* MgFe2(PO4)2 in P1: r2SCAN+U energy of formation -2.38 eV/atom
* Ba2PaAs3 in C2/m: r2SCAN+rVV10 energy of formation -1.38 eV/atom
* ErSb in Pm-3m: r2SCAN+rVV10 energy of formation -0.91 eV/atom; vs expt.: ErSb (Fm-3m): formation enthalpy = -218 kJ/mol, or -1.13 eV/atom (direct-reaction calorimetry)
* La2Ir3AuGe4 in P-4m2: r²SCAN energy of formation -0.77 eV/atom
* Rb2KAgO2 in Pnnm: r2SCAN+rVV10 energy of formation -1.03 eV/atom
* YCoRu2Ga4 in R-3m: r²SCAN energy of formation -0.40 eV/atom
* CrRh3 in Pmmn: r²SCAN energy of formation -0.11 eV/atom
* Fr2TlF4 in I4/mmm: r²SCAN energy of formation -2.46 eV/atom
* NaMgVCl6 in P-31c: r2SCAN+U energy of formation -1.85 eV/atom
* YCo3P2 in C2/m: r²SCAN energy of formation -0.85 eV/atom
* K4AsBr in I41/amd: r2SCAN+rVV10 energy of formation -0.94 eV/atom
* CuTiTaS4 in Imma: r²SCAN energy of formation -1.18 eV/atom
* Na3MnRh3S8 in R-3m: r²SCAN energy of formation -0.91 eV/atom
* K3Ce3ZrS8 in R-3m: r2SCAN+rVV10 energy of formation -2.07 eV/atom
* CuC10N4H4S4Cl2 in P-1: r2SCAN+rVV10 energy of formation 0.06 eV/atom
* TlIn2PaCl8 in P2/m: r2SCAN+rVV10 energy of formation -1.59 eV/atom